Computed values

Q: What does DFT (PBEsol) give for Ca₃PCl₃ perovskite?
A: The density ρ is 2.411 g/cm³, the average distance from each atom to its closest neighbor is 2.809 angstrom, the lattice parameter a is 5.619 angstrom and the mean bond length between the Cl site and its 4 nearest neighbours is 2.809 angstrom.
In experiments on it, a = 5.683 Å (diffraction).

Task: estimate the r2SCAN meta-GGA result for Zr₄GeP₇ (space group No. 6).
Answer: density ρ 5.311 g/cm³, average distance from each atom to its closest neighbor 2.609 angstrom, lattice parameter a 6.509 angstrom, lattice constant b 3.531 angstrom, unit cell dimension c 8.902 angstrom and conventional-cell β 90.29 °